Simulation summary

Within r2SCAN+rVV10, Cs2ZnTiSe4 (C222) is found to have a formation energy from the elements of -1.27 eV per atom.
Within hybrid DFT (HSE06), TlInSe2 (R3m) is found to have a calculated E_gap of 0.77 eV. In the lab, TlInSe2 (I4/mcm) shows a band gap of 1.18 eV (300 K, optical absorption edge).
rhombohedral ZnLaAsTe (R3m, no. 160) was studied in r2SCAN+rVV10, where its static dielectric constant ε_0 equals 26.5.
Within DFT (r2SCAN), cubic CoFeMnGe (F4̄3m, no. 216) is found to have an atomic volume of 11.4 A^3/atom.
Within r2SCAN+rVV10, tetragonal CdTl₂SiSe₄ (I4̄2m, no. 121) is found to have a calculated density of 6.74 g/cm^3, a formation energy ΔE_cp relative to the most competing phases of -9 meV/atom and a cohesion energy of 3.31 eV per atom.
Within DFT-PBEsol, cubic SnHf (P2₁3, no. 198) is found to have a calculated E_gap of 0.00 eV.
α-As2Te3 (C2/m) was studied in r2SCAN with independent particles and optB86b-vdW's gap, where its independent-particle electronic dielectric constant equals 48.19 and its polarization anisotropy of the absorption onset equals 0.16 eV.
Within phonons alone in PBEsol, at 300 K, cubic Ir₂ZrMg (Fm3̄m, no. 225) is found to have an electron λ_mfp(300 K) of 88.5 nm.
Within an optimally tuned hybrid (PBE-based, with a spin-orbit correction), MgCd(SCN)4 (P21) is found to have an excess of the minimum direct energy gap over E_g as predicted by the optimally tuned hybrid of 0.00 eV.
rhombohedral PbInRh₃S₂ (R3̄m, no. 166) was studied in DFT (r2SCAN), where its calculated density equals 8.97 g/cm^3, its formation energy ΔE_cp relative to the most competing phases equals 23 meV/atom, its cohesion energy equals 4.47 eV per atom and its N(E_F) equals 0.23 per eV per atom.
orthorhombic TiNaCsO₃ (Cmcm, no. 63) was studied in r2SCAN+rVV10, where its formation energy from the elements equals -2.70 eV per atom.
Li2Pt (P6/mmm) was studied in DFT (r2SCAN), where its calculated density equals 8.68 g/cm^3, its cohesion energy equals 3.50 eV per atom and its N(E_F) equals 0.219 per eV per atom.